Simulation summary

LaAg2Bi2 [P4/nmm], (001) surface by r2SCAN+rVV10 => surface energy γ 0.49 J/m²
rhombohedral BeCa17Sr9O27 [R3m] by DFT-r2SCAN => shear modulus G 66 GPa, Young's modulus E 162 GPa
CsCl-type ZnMn(110) slab by DFT-r2SCAN (remark: on (110), next to Mn and Zn) => r2SCAN dissociative adsorption energy of H2O (adjacent fragments) -1.27 eV
orthorhombic HfGe(110) slab [Immm] by DFT-r2SCAN => electron work function 4.81 eV
olivine-type Ca2SiSe4, gap: HSE06, wavelength: 589, thickness: 500 by r2SCAN with independent particles and HSE06's gap => polarization-dependent absorption edge shift 0.11 eV, linear absorption coefficient at a wavelength of 589 nm 0.00 per μm, theoretical maximum solar cell efficiency for a film 500 nm thick 0.4 %, IPA optical dielectric constant 4.78, V_d 17.2
rhombohedral Cr15Ta16O88S [R3m] by r2SCAN+rVV10 => ΔH_f -2.37 eV/atom
hexagonal Pd2Ge [P-62m] by DFT-r2SCAN => average volume per atom 15.1 A^3/atom
monoclinic Sc6Se2S3 [C2/m] by DFT-r2SCAN => crystal elongation from the Wulff construction 1.01, Wulff shape flatness 1.01, percentage area of the main crystallographic form in the equilibrium habit 67 %, mean surface energy of the equilibrium morphology 0.625 J/m², formation energy E_f of 5 nm NPs -1.683 eV/atom, sphericity Ψ of the equilibrium particle shape 0.81
tetragonal MnSrSbF [P4/nmm] by r2SCAN+rVV10 => calculated E_g^dir 1.10 eV
orthorhombic ordered Sr0.5Ca0.5CO3(001) slab [Pmc2_1] by DFT-r2SCAN (remark: may be polar) => surface energy γ 0.90 J/m²
HgZn3Te4 [Pmn21], gap: HSE06, wavelength: 589, thickness: 500 by r2SCAN with independent particles and HSE06's gap, where absorption reaches 1 per μm => absorption onset (α = 1 μm⁻¹) 1.73 eV
tetragonal InCuGeSe4 [I-4] by r2SCAN+rVV10 => ΔH_f -0.45 eV/atom
chalcopyrite zinc silicon arsenide(110) slab by the study of adsorption in HSE06 (starting from r2SCAN+rVV10's structures) => HSE06 adsorption energy of O 0.36 eV, HSE06 adsorption energy of S -0.14 eV, difference in adsorption energies (O minus S) at the HSE06 level 0.50 eV
tetragonal ULi4O5 [I4/m] by DFT-r2SCAN => calculated electronic band gap 2.36 eV
orthorhombic SrSCl [Immm] by an estimate of Ce³⁺'s light (PBEsol ΔSCF and a learned potential's force constants) => estimated Stokes shift of the Ce³⁺ emission 0.35 eV, estimated bandwidth of each component of the Ce³⁺ emission doublet at 300 K 229 meV
antiperovskite PbSr3O [Pm-3m] by DFT-r2SCAN => calculated E_g^dir 0.06 eV
orthorhombic OsLuB2(210) slab [Pnma] by DFT-r2SCAN => electron work function 4.19 eV
trigonal IrGe4 [P3_121], oxygen interstitial defect (O_{i}) by DFT-r2SCAN => binding energy of a single interstitial O atom 1.60 eV, volume change on inserting one O atom 7.7 Å³, M_tot(host cell + one O atom) − M_tot(host cell) 0.00 μB
monoclinic zirconium dioxide [P2_1/c] by DFT-r2SCAN => fixed-lattice temperature coefficient of the bandgap dE_g/dT around 300 K using r2SCAN phonons -0.442 meV/K
Magnéli phase Ti7O13 by r2SCAN+U (remark: the magnetic order is undecided) => total magnetic moment per atom 0.05 Bohr magnetons per atom
monoclinic MgSi16O32 [P2/m] by DFT-r2SCAN => position of the hole polaron level relative to the valence band edge 2.21 eV, energy gain upon hole self-trapping 0.892 eV
Bi2Cu5B4O14 [P-1] by DFT-r2SCAN => density 5.58 g/cm³, E_hull (compound itself excluded from the hull) 28 meV per atom, cohesive energy per atom 5.14 eV/atom
Au3F8 [P21/c] by r2SCAN+D4 => shear modulus G 12 GPa, Young's modulus E 31 GPa
orthorhombic NH4PbCl3 [Pna2_1], nonmagnetic calculation by r2SCAN+rVV10 => calculated E_g^dir 4.38 eV
tetragonal HgLi2SiO4 [I-42m] by DFT-r2SCAN => bulk modulus K 89 GPa
Zr3WN6 [Cmc21] by the study of doping limits (r2SCAN, against HSE06's band edges) => n-type Fermi-level limit below E_C -0.157 eV, p-type doping limit above the VBM 1.14 eV
tetragonal Hg2SiTe4 [I-4] by G0W0 with spin-orbit coupling => calculated electronic band gap 1.14 eV
trigonal Al72PO72N23 [P3m1], gap: HSE06 by the Bethe-Salpeter equation (on r2SCAN's bands) => BSE-calculated electron–hole binding energy of the lowest-lying spin-singlet exciton 0.509 eV
Li3CaAg2 [C2/m] by DFT-r2SCAN => ΔH_f -0.17 eV/atom
tetragonal SnSr3O5 [I4/mcm] by G0W0 from r2SCAN => one-shot GW band gap 3.45 eV
HfZr3N2 [P-3m1] by DFT-r2SCAN => density 8.24 g/cm³, E_hull (compound itself excluded from the hull) 30 meV per atom, cohesive energy per atom 6.86 eV/atom, D(E_F) 0.68 per eV per atom
tetragonal PbPr2O [P4/nmm] by vdW-DF-cx (remark: 4f moments left out) => total magnetic moment per atom 0.00 Bohr magnetons per atom